{"compound": "LaMgO", "space_group": "P4/nmm", "method": "vdW-DF3-opt2", "volume per atom [A^3/atom]": 18.9}
{"compound": "Ga2S3", "space_group": "P6122", "method": "HSEsol", "volume per atom [A^3/atom]": 21.2, "experiment": "Ga2S3 (Cc): volume = 21.34 Å³/atom (294 K, diffraction)"}
{"compound": "Li2CuBN2", "space_group": "P42/mnm", "method": "DFT (r2SCAN)", "volume per atom [A^3/atom]": 9.7}
{"compound": "ReRu4B5", "space_group": "Amm2", "method": "DFT (r2SCAN)", "volume per atom [A^3/atom]": 10.2}
{"compound": "LiNbO3", "space_group": "C2/m", "method": "DFT (r2SCAN)", "volume per atom [A^3/atom]": 17.3, "experiment": "LiNbO3 (R3c): volume = 10.62 Å³/atom (293 K, diffraction)"}
{"compound": "K2AgCoF6", "space_group": "C2/m", "method": "r2SCAN+U", "volume per atom [A^3/atom]": 15.0}
{"compound": "KTlLaNbO5", "space_group": "P4/nmm", "method": "DFT (r2SCAN)", "volume per atom [A^3/atom]": 17.3}
{"compound": "Mn3FeO7(OH)", "space_group": "Cm", "method": "DFT (r2SCAN)", "volume per atom [A^3/atom]": 8.8}